{"compound": "BeGeN2", "space_group": "Pna21", "system": "(100) surface, 10.3 Å film", "method": "HISS", "calculated minimum direct band gap [eV]": 3.302, "experiment": "bulk BeGeN2 (Pmc21): band gap = 4.9 eV (powder, diffuse reflectance)"}
{"compound": "stannite copper zinc germanium selenide", "space_group": "I-42m", "method": "PBEsol", "average volume per atom [Å³ per atom]": 21.5, "experiment": "volume = 21.73 Å³/atom (diffraction)"}
{"compound": "Rh-Ni-Cu compound RhNi4Cu15", "space_group": "P4/mmm", "method": "r2SCAN", "electronic density of states near the Fermi level (within about 0.4 eV) [states/eV per atom]": 0.702}
{"compound": "Rh-Sn compound RhSn", "space_group": "P63/mmc", "system": "(11-20) face, 7.8 Å thin film", "method": "LDA", "remark": "doubtful: it includes the strain energy of another functional's geometry", "surface energy σ [J m⁻²]": 1.59}
{"compound": "lithium strontium arsenide (LiSrAs)", "space_group": "Pnma", "method": "sX-LDA", "calculated band gap [eV]": 1.35}
{"compound": "gallium(II) sulfide", "space_group": "R-3m", "system": "nickel at the sulfur position (Ni_S), 1 out of 14", "method": "rVV10", "substitution energy E_sub [eV]": 3.01}
{"compound": "Ga2NP(110) surface", "space_group": "Pmc21", "system": "15.2 Å thin film", "method": "LDA", "VBM depth below vacuum [eV]": 5.43}
{"compound": "NbW2Mo", "space_group": "F-43m", "system": "(110) surface, 6.7 Å film", "method": "WC", "electronic density of states near the Fermi level (within about 0.2 eV) [states/eV per atom]": 1.039}
{"compound": "Si5Ge4Sn", "space_group": "C2", "method": "r2SCAN", "formation enthalpy [eV/atom]": 0.04}
{"compound": "BaSi2", "space_group": "P4332", "system": "Na substituting for Si, 1 in 16", "method": "PBEsol", "remark": "doubtful", "substitution energy E_sub [eV]": 1.24}
{"compound": "strontium magnesium chromium nitride (SrMg2CrN4)", "space_group": "Pmn21", "system": "(010) face, 11.2 Å thin film", "method": "LDA+U", "remark": "doubtful: it includes the strain energy of another functional's geometry", "surface energy σ [J m⁻²]": 1.18}
{"compound": "monoclinic lithium hexafluorovanadate(III)", "system": "neutral lithium vacancy defect (Va_Li) (site 5 of 5), 60-atom cell, chemical potentials of the pure elements", "method": "WC", "remark": "doubtful: it includes the strain energy of another functional's geometry", "formation enthalpy [eV]": 2.69}
{"compound": "barium magnesium oxide (Ba2MgO3)", "space_group": "C2/c", "system": "(001) face, 18.7 Å thin film", "method": "HSE06", "calculated minimum direct band gap [eV]": 3.877}
{"compound": "MgGeSbAs", "space_group": "I212121", "method": "HSE06", "compression modulus [GPa]": 51}
{"compound": "In2AlN3", "space_group": "I-4m2", "system": "(100) surface, 8.4 Å film", "method": "r2SCAN", "surface energy σ [J m⁻²]": 1.75}
{"compound": "strontium iron boride (SrFeB)", "space_group": "P4/nmm", "system": "(100) face, 3.7 Å thin film", "method": "r2SCAN", "electronic density of states near the Fermi level (within about 0.2 eV) [states/eV per atom]": 0.650, "DOS spin polarization near EF [%]": 9.83}